Calculated properties

rock salt EuO / BEEF-vdW / longitudinal sound speed cl 4.53 km s⁻¹ / S-wave velocity VS 2.68 km s⁻¹ / Debye temperature θD 344 K; vs measured: Debye temperature 350 K (single crystal, from elastic constants, from ultrasonic elastic constants at 78 K)
LuCo3B2 (P6/mmm) / optB86b-vdW / longitudinal sound speed cl 6.39 km s⁻¹ / S-wave velocity VS 3.69 km s⁻¹ / Debye temperature θD 556 K; vs measured: Debye temperature 476 K (calorimetric, specific heat)
B6 P1 (R-3m, #166) / LDA / longitudinal sound speed cl 13.3 km s⁻¹ / S-wave velocity VS 8.55 km s⁻¹ / Debye temperature θD 1370 K; vs measured: Debye temperature 1160 K (boron carbide type, from elastic constants, sound velocities)
1T-NiTe2 (P-3m1) / vdW-DF3-opt2 / longitudinal sound speed cl 3.61 km s⁻¹ / S-wave velocity VS 1.96 km s⁻¹ / Debye temperature θD 225 K